| Compound | Space group | Case | measured | Functional | Remark | Result |
|---|---|---|---|---|---|---|
| Ga4Sb3As | I-42m | - | - | Meep, on r2SCAN with the gap of HSE06 | - | wire-grid extinction ratio at 365 nm 33.3 dB; wire-grid transmittance at 365 nm 61 % |
| LaLuTi2O5S2 | I4mm | - | - | DFT (r2SCAN) | - | bulk modulus 137 GPa |
| SnCd5Cs2Se8 | C2/c | - | - | r2SCAN+rVV10 | - | volume 32.0 Å³ per atom |
| ScRuNOF6 | Ima2 | - | - | optB86b-vdW | - | formation energy -2.41 eV per atom |
| AlInO2 | Pna2_1 | - | - | DFT (r2SCAN) | - | volume 14.4 Å³ per atom |
| AgNbO3 | R3c | - | - | LAK | - | net magnetic moment 0.00 μB per atom |
| TaGa6Sr6LiO18 | R-3 | carriers: electrons | - | hybrid DFT (HSE06) | - | least vertical distance from the electrons' band to the next, near its edge, in HSE06 0.87 eV; least vertical distance from the electrons' band to the next, near its edge, in HSE06, up to 5 eV 0.87 eV |
| NbAu2CuTeSe3 | Cm | (201) slab | - | DFT (r2SCAN) | may be polar | surface energy 0.48 J/m² |
| In13Cs3As10 | R3m | temperature: 300 | - | derived from AMSET without the carriers' screening of phonons (r2SCAN's bands fitted to HSE06's, with spin-orbit coupling), and from the phonons' Boltzmann equation (r2SCAN+rVV10) | - | peak figure of merit with holes at 600 K for the lattice scaled from 300 K 0.99 |
| CuY2KO4 | P-3m1 | - | - | DFT (r2SCAN) | - | bulk modulus 100 GPa |
| GaRbP2 | P2_1 | temperature: 900, bands: hse06, carriers: holes, doping: 19 | - | strained cells' levels (r2SCAN, without spin-orbit coupling) | - | holes' deformation potential 1.7 eV |
| V2Mo2O11 | Pmn21 | - | - | r2SCAN+U | - | calculated band gap 1.70 eV |
| WVNaO6 | F-43m | - | - | r2SCAN+U | - | density 5.55 g/cm³; energy above competing phases 124 meV/atom |
| W3V | Pm-3n | (210) slab | - | DFT (r2SCAN) | - | work function 4.35 eV |
| PaTh3C4 | R-3m | spin-orbit: if heavy | - | Ziman's formula (on r2SCAN's electron-phonon coupling, with PBEsol's spin-orbit correction) | - | rise of the phonon-limited resistivity with temperature at 300 K in r2SCAN, with any correction for spin-orbit coupling 0.419 % per K |
| Zn2HgSe3 | Cmc2_1 | - | - | DFT (r2SCAN) | - | calculated band gap 0.93 eV |
| Y3GdO6 | Ia-3 | - | - | DFT (r2SCAN) | - | bulk modulus 148 GPa |
| Ta2O3Br3 | Pmmm | gap: G0W0, wavelength: 589, thickness: 500 | - | G₀W₀@r2SCAN | - | calculated band gap by G0W0 to which the spectrum is moved 2.33 eV; calculated band gap by G0W0 2.33 eV |
| Bi2PbBa2 | Immm | spin-orbit: if heavy | - | Eliashberg theory (on r2SCAN's linear response, with PBEsol's spin-orbit correction) | - | superconducting temperature by isotropic Eliashberg theory 1.5 K; superconducting temperature by anisotropic Eliashberg theory in r2SCAN, with any correction for spin-orbit coupling 1.5 K; electron-phonon coupling λ 0.68; logarithmic mean energy of the phonons that couple in r2SCAN, with any correction for spin-orbit coupling 5.6 meV; Sommerfeld coefficient γ in r2SCAN, with any correction for spin-orbit coupling 8.00 mJ/(mol K²); London penetration depth without defects in r2SCAN, with any correction for spin-orbit coupling 94 nm |
| Pt2SnO6 | P21/c | - | - | hybrid DFT (HSE06) | - | calculated least direct gap 2.15 eV; density 10.06 g/cm³; energy above competing phases 6 meV/atom |
| AlLiGe6 | P-1 | (2-11) slab | - | r2SCAN+rVV10 | - | surface energy 1.10 J/m² |
| Ti4CN3 | R-3m | - | - | DFT (r2SCAN) | - | spread of the superconducting gap over the Fermi surface in r2SCAN, with any correction for spin-orbit coupling 44 %; London penetration depth without defects in r2SCAN, with any correction for spin-orbit coupling 39 nm; coherence length without defects in r2SCAN, with any correction for spin-orbit coupling 94 nm; product of λ and the phonons' mean square energy in r2SCAN, with any correction for spin-orbit coupling 1184 meV²; logarithmic mean energy of the phonons that couple in r2SCAN, with any correction for spin-orbit coupling 36.3 meV |
| Pt3NiP8 | R-3 | - | - | DFT (r2SCAN) | - | bulk modulus 178 GPa |
| Os2GeSi2 | Pbcn | temperature: 300 | - | Boltzmann equation in r2SCAN | - | mean lattice thermal conductivity in r2SCAN at 300 K 5.92 W/(m K); mean width of the phonons, as a share of their frequency, in r2SCAN at 300 K 1.2 %; share of the lattice thermal conductivity that is tunnelling between modes at 300 K by the Boltzmann equation in r2SCAN 6.00 % |
| Ir3Rh2Fe3 | P4/mmm | - | - | DFT (r2SCAN) | the magnetic order is undecided | largest atomic moment 3.06 μB; magnetisation 0.00 T; size of the spin polarisation at Fermi level 0.00 %; lead of parallel spins over the best other order -3 meV per magnetic atom |
| Ag2ZnSiTe4 | I-4 | temperature: 300 | - | Boltzmann equation in r2SCAN | - | mean lattice thermal conductivity at 300 K by the Boltzmann equation in r2SCAN 1.22 W/(m K); lattice thermal conductivity in its worst direction at 300 K by the Boltzmann equation in r2SCAN 1.22 W/(m K); ratio of the best direction's lattice thermal conductivity to the worst's at 300 K by the Boltzmann equation in r2SCAN 1.00; mean width of the phonons, as a share of their frequency, at 300 K by the Boltzmann equation in r2SCAN 3.81 %; share of the lattice thermal conductivity that is tunnelling between modes at 300 K by the Boltzmann equation in r2SCAN 7.13 % |
| rock-salt YTe | Fm-3m | - | bulk modulus = 67 GPa (powder, high-pressure energy-dispersive XRD) | DFT (LDA) | - | bulk modulus 74 GPa |
| Sc3Cu2AgSe6 | C2/m | - | - | phonons at Γ and the response to a field (r2SCAN) | - | static permittivity, as AMSET was given it 20.1; polar phonon's effective energy 29 meV |
| MgSnO2F2 | Pmma | element: Sn | - | PBEsol, harmonic | - | root-mean-square displacement of Sn along one axis at 298 K by PBEsol 0.06 Å |
| Ni6Dy3CaP6O2 | P4mm | gap: HSE06, wavelength: 193, period: 100, width: 30, height: 150 | - | Meep, on r2SCAN | - | wire-grid extinction ratio at 193 nm 32.8 dB; wire-grid transmittance at 193 nm 28 % |
| Sn3Ba4SbO12 | Im-3m | - | - | DFT-PBEsol | - | formation energy -2.25 eV per atom |
| La3RuON4 | P4/mbm | - | - | r2SCAN+rVV10 | - | formation energy -1.33 eV per atom |